With PET-MAD-S 1.6 (machine-learned potential), we obtain for CdZn3Hg2S5Se (No. 8) (in the unit cell of MgZn3Hg2S5Se) (remark: without LO-TO splitting) a highest zone-center phonon frequency of 324 cm⁻¹.

With MACE-MPA-0 (machine-learned potential), we obtain for Ba2AgCu (No. 160) ((11-20) in-plane biaxial strain of -3%, no out-of-plane cell relaxation) (remark: without LO-TO splitting) a highest zone-center phonon frequency of 137 cm⁻¹.

With PBEsol, we obtain for RuCo2GeSi2 (No. 99) (remark: without LO-TO splitting) a highest zone-center phonon frequency of 396 cm⁻¹.

Calculations on BaAg2SiS4 (No. 23) with PBEsol (remark: without LO-TO splitting) yield a highest zone-center phonon frequency of 507 cm⁻¹.

With r²SCAN, we obtain for zinc hexafluorozirconate (ZnZrF6) (No. 148) (uniaxial strain ε = +0.8% along [0001]) (remark: without LO-TO splitting) a highest zone-center phonon frequency of 658 cm⁻¹.

With PBEsol, we obtain for MgTe (F-43m) (+2.4% biaxial strain in the (001) plane) (remark: without LO-TO splitting) a highest zone-center phonon frequency of 237 cm⁻¹. In the lab, unstrained MgTe (phase not stated) shows a zone-centre TO phonon of 235 cm⁻¹ (300 K, Raman spectroscopy).

Calculations on Cs2AuBr (P4/mmm) with HSE06 (remark: without LO-TO splitting) yield a highest zone-center phonon frequency of 71 cm⁻¹.

With HSE06, we obtain for LaLuO3 (Pnma) (remark: without LO-TO splitting) a highest zone-center phonon frequency of 631 cm⁻¹.

With PET-OMat-S (machine-learned potential), we obtain for Pb2SeTe (No. 166) (remark: without LO-TO splitting) a highest zone-center phonon frequency of 134 cm⁻¹.

Calculations on Ca2IrH5 (No. 107) (in the unit cell of Sr2IrH5) with vdW-DF-C09 (remark: without LO-TO splitting) yield a highest zone-center phonon frequency of 1935 cm⁻¹.

With r²SCAN, we obtain for A15 V3Pd (No. 223) (remark: without LO-TO splitting) a highest zone-center phonon frequency of 284 cm⁻¹.

Calculations on MoSe2 (P-6m2) with r2SCAN+rVV10 (remark: without LO-TO splitting) yield a highest zone-center phonon frequency of 354 cm⁻¹. Experimentally, MoSe2 (bilayer, P63/mmc) has a highest zone-centre phonon of 354 cm⁻¹ (few layers, 2 layers, 4 K, near-resonant Raman).